SnV2HfS8 in Pm, two-dimensional crystal, 1L | r2SCAN+D3(BJ) | electronic DOS in a window of about ±0.2 eV centered on the Fermi energy: 0.310 states/eV per atom | spin polarisation near the Fermi level: 90.83 % | max. atomic spin moment m_s: 1.216 Bohr magnetons
In5NP4 in Cm, neutral In vacancy (site 2 of 5), 30-atom cell, from the pure elements | DFT-PBEsol | defect formation enthalpy ΔH_f: 3.8 eV
Ir8Mo in I4/mmm, (1 0 0) slab, t_film = 4.1 Å | DFT-r2SCAN | work function Φ: 4.8 eV
Ga2HgS2Se2 in C2, point defect Au_Hg, 1 of 5 replaced | r2SCAN+D4 | total spin magnetic moment of the cell: 0.995 Bohr magnetons | max. atomic spin moment m_s: 0.245 Bohr magnetons
UAsS in P4/nmm, (1 0 0) slab, t_film = 9.5 Å | PBEsol+SOC | theoretical electronic band gap: 0.0 eV [experimental value: bulk UAsS (P4/nmm): band gap = 0 eV (a metal, no gap)]
Mo3NbTi2N6 in R3, point defect W_Ti (site 1 of 2), 1 of 8 replaced | WC (remark: doubtful: it includes the strain energy of another functional's geometry) | substitution energy: 2.7 eV
Mn3Cr8Si5 in Pm-3m | MACE-MPA-0 (machine-learned potential) | isotropic Poisson ratio (VRH): 0.318 | polycrystalline longitudinal sound velocity: 5.741 km/s | transverse sound velocity v_t of the polycrystalline aggregate: 2.968 km/s | θ_D from the mean sound velocity: 440.8 K
AlGaScP3 in C222 | r2SCAN+rVV10 | average electron effective mass: 0.54 m_0
BaSi2 in C2/m | MS1 (remark: doubtful: it includes the strain energy of another functional's geometry) | ΔH_f: -0.2 eV atom⁻¹ [experimental value: BaSi2 (Pnma): formation enthalpy = -36.6 kcal/mol (298 K)]
GaIn2P3 in Pmm2, point defect In_P^{0} (site 1 of 4), 24-atom supercell, elemental reference states | DFT-PBEsol (remark: doubtful) | defect formation enthalpy ΔH_f: 2.5 eV
CaI2 (calcium iodide), point defect Br_I in a sheet, 1 of 24 replaced | DFT-r2SCAN | ionization potential (IP): 7.1 eV
InAl3P3Sb in R3m, Si substituting for Al (next to 4 P), 1 in 12 | DFT-r2SCAN | cell length a: 4.071 Å | length of lattice vector c: 39.75 Å | ⟨d⟩ from the doped site to its 4 NNs: 2.373 Å | lattice volume change on a per-atom basis: -0.411 %
ordered Hg0.375Zn0.625S in Pm, point defect v_Hg^{0} (site 1 of 3), supercell of 32 atoms | DFT-r2SCAN (remark: doubtful: the moment doesn't fit the electron count, so bands are partly filled on this k-mesh) | total spin magnetic moment of the cell: 0.980 Bohr magnetons | max. atomic spin moment m_s: 0.273 Bohr magnetons
Sn3TiS6Se2 in C2, point defect Te_Se, 1 of 4 replaced | AM05 | theoretical HOMO-LUMO gap: 0.043 eV
Ga4AgAu3Y2 in P-4m2 | DFT-r2SCAN | electronic DOS in a window of about ±0.4 eV centered on the Fermi energy: 0.428 states/eV per atom
Ni3TiCa2As4 in C222, point defect Pb_As (site 3 of 3), 1 of 12 replaced | DFT (LDA) (remark: doubtful: the average over energy may be far from the value at the Fermi level itself, and can even change the other way) | electronic DOS in a window of about ±0.4 eV centered on the Fermi energy: 0.500 states/eV per atom